Computed values

Crystal  Space group  System  Functional  Remark  Result  measured
W2MoGe2Si4  Cm  neutral Mo-on-Ge antisite (next to 3 Ge, 3 Mo, 2 Si and 2 W), 27-atom cell, from the pure elements  PET-OMAD-S (machine-learned potential)  -  ΔE_f 2.0 eV  -
GaAlNAs(112̄0)  P3m1, no. 156  5.3 Å thick film  DFT-PBEsol  -  ionization energy 5.0 eV  -
ordered In₀.₂₅Ga₀.₇₅As  Amm2, no. 38  -  DFT-PBEsol  -  calculated energy of the lowest unoccupied state relative to the highest occupied state 0.036 eV  -
diamond cubic Si(001)  Fd3̄m, no. 227  H-capped slab of thickness 13.7 Å  optB88-vdW  -  ionization energy 5.1 eV  -
HfS₃  P2₁/m, no. 11  sheet, 3-layer stack  PBE0@PBE  -  calculated E_g 2.7 eV  bulk HfS3 (ZrSe3 type, P21/m): optical gap = 1.95 eV (diffuse reflectance spectroscopy)
AlBSb2  R3m  neutral B-on-Al antisite, 28-atom cell, from the pure elements  DFT-PBEsol  -  ΔE_f 0.8 eV  -
ordered Co₂Hf₀.₅Zr₀.₅Si₂  P4/mmm, no. 123  -  PBEsol+SOC  -  D(E) averaged from about 0.4 eV below to about 0.4 eV above E_F 0.574 states/eV per atom  -
m-HfO₂(001)  -  5.2 Å thick film  DFT-PBEsol  -  specific surface energy 1.5 J/m²  -
Cs₂CoNiCl₆  P3̄m1, no. 164  neutral cesium self-interstitial (Csᵢ), 30-atom supercell, referenced to the pure elements  MACE-MPA-0 (machine-learned potential)  -  ΔE_f -0.2 eV  -
ordered RbBr₀.₅I₀.₅  P4/mmm, no. 123  -  DFT-PBEsol  -  a 5.016 Å; lattice parameter c 7.094 Å  -
ordered Sn₀.₅Ge₀.₅Bi₂Te₄  C2/m, no. 12  sheet, 2-layer stack  r2SCAN+rVV10  -  ionization energy 5.1 eV  -
CoAg2Al5  P-3m1  Ge substituting for Al (next to 3 Ag and 9 Al), 1 in 20  PET-OMat-S (machine-learned potential)  -  energy of substitution 0.4 eV  -
HfSiO₄  I4₁/amd, no. 141  niobium-for-hafnium substitution (Nb_Hf), with 25% niobium  DFT-PBE  -  net magnetic moment of the simulation cell (spin only) 0.999 μ_B  -
ScInO₃(0001)  R3̄, no. 148  19.1 Å thick film  DFT-PBEsol  -  ionization energy 6.3 eV  -
WMo₅  P2/m, no. 10  tantalum-for-tungsten substitution (Ta_W), with 25% tantalum  DFT-PBEsol  -  D(E) averaged from about 0.4 eV below to about 0.4 eV above E_F 0.558 states/eV per atom  -
VSSe  -  sheet  DFT-PBE  doubtful  total magnetic moment per atom 0.2 μ_B/atom  -
HfTiGeSi3  C2  (100) surface, 4.3 Å film  DFT-PBEsol  -  D(E) averaged from about 0.2 eV below to about 0.2 eV above E_F 0.587 states/eV per atom  -
Ag₃In₂BiO₆  C2/m, no. 12  neutral oxygen-site vacancy (V_O) (site 2 of 2), 36 atoms per supercell  hybrid DFT (HSE06)  -  calculated widest gap in the density of states around E_F 1.634 eV; calculated energy of the lowest unoccupied state relative to the highest occupied state 1.634 eV  -
beta-Sn(001)  -  6.5 Å thick film  DFT-PBE  -  specific surface energy 0.3 J/m²  Sn (I41/amd): mean surface energy = 0.68 J/m² (at the melting point)
orthorhombic GeS  -  sheet, 1-layer  vdW-DF-cx  -  E_vac − E_CBM 3.3 eV  GeS (Pnma): electron affinity = 4.11 eV (photoemission ionisation energy minus band gap)
Ba₂MnO₃  C2/c, no. 15  chromium-for-manganese substitution (Cr_Mn), substitution level 1/4  DFT-PBE  not the ground state  a 5.823 Å; b 11.61 Å; lattice parameter c 12.82 Å; average nearest-neighbor distance at the 4-coordinate dopant site 2.013 Å; change in average atomic volume -0.897 %  -
ordered Zr₀.₅Ti₀.₅Si  Pmn2₁, no. 31  -  DFT-PBEsol  -  cell volume per atom 16 Å³/atom  -
NaMoO₂(112̄0)  R3̄m, no. 166  5.6 Å thick film  DFT (r2SCAN)  -  E_vac − E_CBM 1.9 eV  -
SnSb₂Te₄  R3̄m, no. 166  sheet, 1-layer  DFT (LDA)  -  ionization energy 5.1 eV  -